Simulation summary

Compound; Symmetry; Case; Method; Remark; Result; measured
CdHgSeTe; #156; (11-20) surface plane, thickness t = 9.1 Å; PBE; -; electron affinity (EA) 4.27 eV; -
sudburyite (PdSb); -; -; PBEsol; -; "unit cell dimension a 4.086 Å; cell length c 5.580 Å"; a = 4.078, c = 5.593 Å (NiAs type)
L12 LaSn3; #221; -; PBEsol; -; near-Fermi-level density of states (DOS, window half-width ≈ 0.2 eV) 0.622 states/eV per atom; -
WMoS2Se2; #8; neutral molybdenum-on-tungsten antisite defect (next to 2 S and 4 Se), 24-atom supercell; HSE06@PBE; -; "computed largest gap near EF 1.240 eV; computed energy gap between occupied and unoccupied states 1.240 eV"; WMoS2Se2 (alloy, P63/mmc): optical gap = 1.74 eV (nanostructure, UV-Vis absorbance)
Al2AsBi; R3m; (11-20) surface, 4.2 Å film; LDA; -; specific surface energy 0.52 J/m²; -
pyrochlore-type La2Zr2O7; -; -; revPBE; doubtful: it includes the strain energy of another functional's geometry; heat of formation -3.52 eV per atom; formation enthalpy = -4102 kJ/mol (powder, 298 K, high-temperature oxide melt drop solution calorimetry)
WSSe; Pm; -; GFN1-xTB (tight binding); doubtful: it relaxed to a cell whose proportions differ from the given one's by over 8%; "computed largest gap near EF 1.523 eV; computed energy gap between occupied and unoccupied states 1.523 eV"; WSSe (P3m1): optical gap = 1.84 eV (film, 1 layer, photoluminescence band centre)
GaAl2As3; Imm2; (010) surface, 12.1 Å film; r2SCAN; -; "average nearest-neighbor distance 2.439 Å; slab thickness between the outermost nuclei 10.51 Å; shortest interatomic distance 2.420 Å"; -
AlInN2; #123; -; r2SCAN; -; computed band gap 1.89 eV; Al0.5In0.5N (alloy, wurtzite, P63mc): optical gap = 2.56 eV (film, sputtered on sapphire, degenerate n-type 10^20-10^21 cm-3, Burstein-Moss shifted)
SiGe; R-3m; (11-20) surface, 5.9 Å film, hydrogen-capped; HSE06@PBE; -; electron affinity (EA) 2.96 eV; -
KNaTe; #216; -; PBE; -; "mass per unit volume 2.640 g/cm³; average nearest-neighbor distance 3.384 Å; mean K–neighbor distance (4 nearest neighbors) 3.384 Å; mean Na–neighbor distance (4 nearest neighbors) 3.384 Å"; -
Pd4Ni2Si3; #38; (010) surface plane, thickness t = 21.2 Å; r2SCAN; -; electron work function 4.72 eV; -